Computed values

Crystal & Symmetry & System & measured & Theory & Remark & Result \\
\hline
TaPb2ScO6 & Amm2 & Vac_{Pb}^{×} defect, 30-atom host supercell & - & GGA-PBE & - & calculated widest gap near the Fermi level 1.701 eV; calculated gap between filled and empty levels 0.665 eV \\
Sn3SeTe2 & P-3m1 & Vac_{Sn}^{×} defect (next to 6 Te), 24-atom cell, chemical potentials of the pure elements & - & SevenNet-l3i5 (machine-learned potential) & - & formation energy 0.66 eV \\
SrAs2O6 & P-31m & Si_{As} defect, site fraction 1/6 & - & revTPSS & - & net spin moment of the cell 1 μB; largest spin moment on one atom 0.109 μB \\
TiZrBa2O6 & Fm-3m & F_{O} defect, site fraction 1/24 & undoped TiZrBa2O6 (alloy, Pm-3m): band gap = 3.3 eV (diffuse reflectance) & GGA-PBEsol & - & calculated widest gap near the Fermi level 2.476 eV; calculated gap between filled and empty levels 0.000 eV \\
rhombohedral tungsten disulfide & - & two-dimensional (2D) nanosheet, 2-layer-thick film & WS2 (R3m): ionisation energy = 5.74 eV (film, 1 layer) & GGA-PBE & doubtful & ionization potential 5.20 eV \\
TaLu2AsO8 & Cm & - & - & GGA-PBEsol & - & mean electron effective mass 1.60 electron masses \\
zinc blende cadmium selenide & - & Te_{Se} defect, site fraction 1/16 & undoped CdSe (sphalerite, F-43m): band gap = 1.7 eV (300 K, direct) & B3LYP & - & calculated widest gap near the Fermi level 2.054 eV; calculated gap between filled and empty levels 2.054 eV \\
C-type yttria & - & Vac_{O}^{×} defect, 40-atom host supercell & - & GGA-PBE & - & mean outward shift of the defect site's first shell of neighbours 0.056 Å; largest shift of a host atom 0.087 Å \\
InAlPAs & Pmm2 & Pb substituting for In, 25% Pb & - & GGA-PBE & - & calculated gap between filled and empty levels 0.000 eV \\
LiMgP & P-62m & Te_{P} defect (next to 3 Li and 6 Mg), Te doping level: 11.1% & - & GGA-PBE & - & lattice constant a 6.651 Å; lattice constant c 3.911 Å; mean distance from the doped site to its 9 nearest neighbours 2.888 Å; change in volume per atom 4.667 % \\
GeSi2O6 & C222 & - & - & GGA-PBEsol & doubtful & hole mass (harmonic mean over directions) 3.008 m_e \\
Zn3Ga2AlIn3O12 & Cm & - & - & GGA-PBEsol & doubtful: it includes the strain energy of another functional's geometry & formation energy -1.82 eV per atom \\
In3Se2S & Cm & sheet, 1 layer & - & PET-MAD-S 1.6+D3(BJ) (machine-learned potential) & - & cleavage energy 0.30 J/m² \\
B2 CoAl & Pm-3m & neutral Al vacancy, 32-atom cell & - & GGA-PBEsol & - & density of states within about 0.4 eV of the Fermi level 0.427 states/eV per atom \\
LiNbO3-type MgTiO3 & R3c & - & MgTiO3 (R-3): volume = 10.25 Å³/atom (diffraction) & MACE-MPA-0 (machine-learned potential) & - & volume 10.6 Å³ per atom \\
β-NaFeO2-type zinc germanium nitride & - & - & - & MS2 & doubtful: it includes the strain energy of another functional's geometry & formation energy -0.20 eV per atom \\